First-principles data

CdCN2 (space group No. 166), compare: mixture
functional: PBEsol
GGA-PBEsol atomic volume: 13.02 Å³/atom
E_f (PBEsol): 0.068 eV atom⁻¹
observed: volume 13.10 Å³/atom (diffraction)